{"formula": "NbN", "sg": "Fm-3m", "case": "at 9 GPa", "experiment": "NbN (δ, cubic, Fm-3m) at ambient pressure: band gap 0 eV (a metal, no gap)", "xc": "PBEsol", "calculated band gap [eV]": 0.0}
{"formula": "NiNaKF4", "sg": "Fmm2", "case": "at 5 GPa", "xc": "r2SCAN", "calculated band gap [eV]": 3.4}
{"formula": "ZrTiO4", "sg": "P-4m2", "experiment": "ZrTiO4 (alloy, Pbcn): band gap 3.65 eV (diffuse reflectance at room temperature)", "xc": "HSE06", "calculated band gap [eV]": 3.9}
{"formula": "monoclinic GaInO3", "sg": "C2/m", "experiment": "band gap 3.3 eV (β-Ga2O3 type, approximate)", "xc": "HSE06@PBE", "calculated band gap [eV]": 3.4}
{"formula": "ZrHfCo4Ge4", "sg": "Cmmm", "xc": "PBEsol", "calculated band gap [eV]": 0.0}
{"formula": "TiZrCa2O6", "sg": "Amm2", "xc": "WC", "remark": "doubtful: it relaxed to a cell whose proportions differ from the given one's by over 8%", "calculated band gap [eV]": 2.7}
{"formula": "Pt2Ge", "sg": "P63/mmc", "case": "at 1.5 GPa", "xc": "PBE", "calculated band gap [eV]": 0.0}
{"formula": "ZrSi5N8", "sg": "Pm", "case": "-2.4% biaxial strain in the (100) plane, other dimensions held", "xc": "HSE06@PBE", "calculated band gap [eV]": 4.1}
{"formula": "GeHf2O6", "sg": "C222", "case": "+1.5% biaxial strain in the (100) plane, other dimensions held", "xc": "PBEsol", "calculated band gap [eV]": 4.3}
{"formula": "Pb2SSe", "sg": "P4/nmm", "case": "-0.8% uniaxial strain along [001]", "experiment": "unstrained PbS0.5Se0.5 (alloy, Fm-3m): band gap 0.33 eV (300 K)", "xc": "r2SCAN", "calculated band gap [eV]": 0.6}
{"formula": "Ag2IBr", "sg": "Imm2", "xc": "LDA", "calculated band gap [eV]": 0.4}
{"formula": "HfOS", "sg": "P-4m2", "xc": "GW (G0W0@PBEsol)", "calculated band gap [eV]": 2.8}
{"formula": "Nb2LiKSe4", "sg": "P-3m1", "xc": "HSE06@PBE", "calculated band gap [eV]": 1.0}
{"formula": "Ba2In2O5", "sg": "Ima2", "experiment": "optical gap 2.94 eV (at an unstated temperature, by diffuse reflectance spectroscopy, on a polycrystal)", "xc": "HSE06", "calculated band gap [eV]": 2.1}
{"formula": "Na2Ge2Se5", "sg": "Cmcm", "case": "-1.6% uniaxial strain along [010]", "xc": "HSE06", "calculated band gap [eV]": 2.6}
{"formula": "Ni4SiGe3", "sg": "Pm", "case": "-2.4% biaxial strain in the (100) plane, other dimensions held", "xc": "r2SCAN", "calculated band gap [eV]": 0.0}
{"formula": "tetragonal GeS2", "sg": "I-42d", "experiment": "GeS2 (amorphous): optical gap 3.07 eV", "xc": "HSE06", "calculated band gap [eV]": 3.3}
{"formula": "Sc2Ge2Te5", "sg": "P-3m1", "xc": "HSE06", "calculated band gap [eV]": 1.0}
{"formula": "Au2Be", "sg": "I4/mmm", "xc": "PBE", "calculated band gap [eV]": 0.0}
{"formula": "NaAsS2", "sg": "R-3m", "case": "at 4.5 GPa", "experiment": "NaAsS2 (P21/c) at ambient pressure: band gap 2.23 eV", "xc": "MS2", "calculated band gap [eV]": 1.5}
{"formula": "Hg6S3Te2Se", "sg": "P31m", "case": "on the lattice of Cd6S3Te2Se", "xc": "HSEsol", "calculated band gap [eV]": 0.0}
{"formula": "KCsCl2", "sg": "R-3m", "case": "at 4 GPa", "xc": "PBEsol", "calculated band gap [eV]": 5.2}
{"formula": "HfTi2GeO8", "sg": "Imm2", "case": "on the lattice of HfSn2GeO8", "xc": "PBE", "calculated band gap [eV]": 1.2}
{"formula": "Ge3Si3N8", "sg": "Cc", "case": "-1% biaxial strain in the (100) plane", "xc": "HSE06@PBE", "calculated band gap [eV]": 4.6}
{"formula": "Al3P2As", "sg": "P3m1", "xc": "r2SCAN", "calculated band gap [eV]": 1.7}
{"formula": "SnGeO4", "sg": "P2/c", "xc": "optB88-vdW", "calculated band gap [eV]": 1.8}
{"formula": "SbBN2", "sg": "C2/m", "case": "+1.2% biaxial strain in the (100) plane", "xc": "B3LYP", "calculated band gap [eV]": 1.1}
{"formula": "ZrAl2ZnN4", "sg": "Pm", "case": "at 3 GPa", "xc": "HSE06@PBE", "calculated band gap [eV]": 3.8}
{"formula": "Nb2TaCrN4", "sg": "R-3m", "case": "on the lattice of TiTaNb2N4", "xc": "PBEsol", "calculated band gap [eV]": 0.0}
{"formula": "AlB3N4", "sg": "Pm", "case": "+1.8% shear strain between [100] and [010]", "xc": "PBE0@PBE", "calculated band gap [eV]": 4.9}
{"formula": "Ga3ScMg2O8", "sg": "R-3m", "xc": "mBJ", "calculated band gap [eV]": 5.5}
{"formula": "Be4Se3S", "sg": "P-43m", "case": "-3% biaxial strain in the (111) plane", "xc": "GW (G0W0@PBE)", "calculated band gap [eV]": 3.4}